Experimentally, GaInO3 (β-Ga2O3 type, C2/m) has a band gap of 3.3 eV (approximate). According to HISS, hexagonal GaInO3 (No. 194) has a computed band gap of 4.35 eV.
According to N12, BeHg4Se5 (I-4) has a computed band gap of 0.00 eV.
According to PET-OMat-S (machine-learned potential), In3PAsSb (Cm) has an elastic Debye temperature of 230.0 K.
According to TM, PbZnSSe (P3m1) has a formation energy of -0.56 eV/atom.
When unstrained LaSF (tetragonal, PbFCl type, P4/nmm) is measured, the optical gap is 3.0 eV (diffuse reflectance). According to DFT-PBEsol, LaSF (No. 187) (on the lattice of LaSeF) has a computed band gap of 1.57 eV.
According to PET-MAD-S 1.6 (machine-learned potential), Sr3Ca2BaF6 (No. 12) has a transverse speed of sound in a polycrystal of 2.580 km/s and an elastic Debye temperature of 297.1 K.
At the DFT (LDA) level, GaMn2C (No. 12) shows a net magnetic moment of 0.88 μB/atom.
At the HSE06+D3(BJ) level, Bi4S4ICl3 (No. 156) (remark: doubtful) shows a hole mass (harmonic mean over directions) of 0.903 m_e.
At the PBE0 level, Mg4Si3GeN8 (No. 1) (-1.2% uniaxial strain along [010]) shows a computed band gap of 5.95 eV.
At the r2SCAN+D3(BJ) level, SnSi5C6 (P3m1) shows a formation energy of -0.10 eV/atom.
According to DFT-r2SCAN, ZnCu2GeSe4 (No. 82) has a mean electron effective mass of 0.06 m_e.
At the SOGGA level, ZrGe2 (No. 63) shows a formation energy of -0.76 eV/atom.
According to AM05, Cu6RhPt (No. 123) has a volume of 12.1 Å³/atom.
At the DFT-r2SCAN level, Hg4SeTe3 (No. 156) shows a lowest optical phonon at the zone centre (negative if imaginary) of 16.17 cm⁻¹.
According to DFT-HSE06, Rb2NaCaF6 (Fm-3m) (at 3 GPa) has a lowest optical phonon at the zone centre (negative if imaginary) of -42.46 cm⁻¹.
According to PBEsol+SOC, PbCoFeCr (No. 216) has a density of states within about 0.2 eV of the Fermi level of 0.946 states/eV per atom, a largest spin moment on one atom of 2.381 μB and a largest orbital moment on one atom, in size of 0.057 μB.
According to DFT-r2SCAN, GaAlB2N4 (Amm2) (-2.25% biaxial strain in the (001) plane) (remark: without LO-TO splitting) has a highest zone-center phonon frequency of 982 cm-1.
According to MACE-MPA-0 (machine-learned potential), Ag4TiMg3 (No. 123) has a volume of 18.5 Å³/atom.
According to WC, CsKZrF6 (P312) has a computed band gap of 7.08 eV.
Experiment gives MoS2 (P63/mmc) at ambient pressure a highest zone-centre phonon of 470 cm⁻¹ (300 K, infrared reflectivity). According to DFT (LDA), rhombohedral MoS2 (at 1 GPa) (remark: without LO-TO splitting) has a highest zone-center phonon frequency of 471 cm-1.
At the DFT-HSE06 level, SnGe5N8 (No. 216) (-0.8% biaxial strain in the (001) plane) shows a computed smallest direct gap of 3.197 eV.
According to DFT (LDA), ZnSiO3 (No. 38) (on the lattice of ZnGeO3) has a computed band gap of 2.69 eV.
According to SOGGA, InAl2NAs2 (Imm2) (-2.25% biaxial strain in the (100) plane) has a volume of 18.9 Å³/atom.
At the WC level, InZn2Hf3 (No. 123) shows a computed band gap of 0.00 eV.
According to PET-OMat-S (machine-learned potential), La5Si (No. 65) (remark: without LO-TO splitting) has a highest zone-center phonon frequency of 147 cm-1.
At the PET-OMat-S+D3(BJ) (machine-learned potential) level, SnCs2Br4I2 (No. 139) shows a formation energy of -1.45 eV/atom.
At the DFT (LDA) level, Mg4SeTe3 (No. 121) (+1.6% biaxial strain in the (001) plane, other dimensions held) shows an energy relative to the unstrained cell of 3.704 meV/atom and a mean in-plane stress, positive in tension of 1.339 GPa.
According to MACE-MPA-0 (machine-learned potential), CaAg2TiS4 (I-4) has a formation energy of -0.99 eV/atom.
At the r2SCAN+D4 level, AgLuSrS3 (No. 63) shows a mean electronic relative permittivity of 5.867 and a long-wavelength refractive index (mean over directions) of 2.422.
At the evGW0@r2SCAN level, Mg2SrF6 (No. 162) shows a computed smallest direct gap of 12.05 eV.
At the PET-OMAD-S (machine-learned potential) level, AlGaP2 (No. 115) (+1% biaxial strain in the (001) plane, other dimensions held) shows an energy relative to the unstrained cell of 2.236 meV/atom and a mean in-plane stress, positive in tension of 1.730 GPa.
At the DFT-PBEsol level, AgCuHf2 (No. 35) shows a volume of 17.6 Å³/atom.